Relaxed structures from a DFT study of interstitial K in HfSiO4 (I41/amd)

They can include metastable forms and reference structures, such as a clean host or a free molecule. Learned potentials proposed many of the starting structures, and made any amorphous part.

A periodic cell (Hf16KO64Si16, charge -3), relaxed in DD-RSH-CAM with forces of up to 0.23 eV/Å left:
97
Lattice="6.5812 -6.5812 5.9708 6.5812 6.5812 5.9708 -6.5812 -6.5812 5.9708" pbc="T T T"
O 1.319 -1.381 2.502
O -1.066 -1.63 2.759
Si 0.242 -1.292 3.687
Hf 3.336 1.64 3.718
O 3.34 -2.854 4.192
O 3.291 -0.413 4.209
K -1.158 -3.373 4.706
O -0.011 -0.08 4.678
O 0.723 -2.292 4.821
Si 3.352 -1.633 5.252
O -2.212 -5.145 5.585
O 2.096 -5.083 5.637
O 4.497 -4.919 5.638
O 2.144 1.706 5.613
O -4.569 -4.955 5.688
O 4.557 1.653 5.665
O 4.61 -1.632 6.257
O 2.265 -1.555 6.449
Si -3.324 -5.006 6.716
Si 3.287 -4.962 6.71
Hf 6.657 -1.638 6.741
Si 3.328 1.673 6.709
Hf 6.747 4.978 6.678
Hf 0.2 -1.59 6.763
O 6.541 -6.104 7.14
O 6.584 -3.717 7.075
O 6.699 0.458 7.067
O -0.023 -6.154 7.218
O -0.015 -3.601 7.184
O 6.642 2.869 7.163
O -3.22 -3.75 7.735
O -3.222 -6.16 7.834
O 3.361 -6.137 7.806
O 3.283 -3.731 7.76
O 3.253 0.45 7.753
O 3.339 2.847 7.816
Hf -3.209 -8.299 8.217
Hf 3.335 -8.219 8.204
Si 0.017 -4.857 8.169
Si 6.6 -4.871 8.193
Hf 3.425 -1.637 8.247
Si 6.599 1.602 8.192
O 7.886 -1.757 8.545
O 1.28 -8.2 8.642
O 1.259 -1.654 8.639
O 5.489 -1.635 8.554
O -1.183 -8.157 8.741
O -1.164 -1.604 8.664
O 5.296 1.452 9.117
O 7.852 -4.854 9.202
O -1.158 -4.885 9.305
O 1.244 -4.872 9.251
O 5.393 -4.793 9.25
O 7.77 1.639 9.297
Si 0.082 -8.185 9.706
Hf 3.34 -4.857 9.698
Si 0.058 -1.623 9.705
Si 6.707 -1.402 9.728
Hf 3.214 1.506 9.672
Hf 9.828 1.625 9.727
O 3.139 -0.471 10.019
O 3.216 -9.377 10.124
O 3.343 -6.948 10.115
O 9.974 -2.864 10.12
O 3.504 -2.811 10.113
O 9.924 -0.467 10.127
O 6.707 -2.776 10.708
O 0.079 -9.406 10.768
O 0.115 -6.977 10.77
O 0.097 -2.82 10.792
O 0.045 -0.411 10.775
O 5.211 -0.826 11.11
Hf 6.652 0.727 11.051
Hf -0.02 -11.477 11.196
Si 3.311 -8.143 11.18
Hf 0.057 -4.918 11.177
Hf 6.622 -4.735 11.186
Si 9.962 -1.669 11.217
Si 3.679 -1.579 11.225
O 2.139 -4.892 11.587
O 4.536 -4.895 11.665
O 4.58 -8.198 12.196
O 2.281 -1.518 12.198
O 2.148 -8.17 12.264
O 8.812 -1.723 12.335
O 11.2 -1.639 12.275
O 4.459 -2.253 12.575
Hf 6.537 -1.631 12.625
Si 3.306 -4.928 12.709
O 6.623 -6.151 13.148
O 6.697 -3.749 13.106
O 3.328 -6.175 13.743
O 3.116 -3.823 13.875
Hf 3.337 -8.246 14.17
Si 6.581 -4.93 14.179
O 5.36 -4.894 15.234
O 7.763 -4.928 15.274
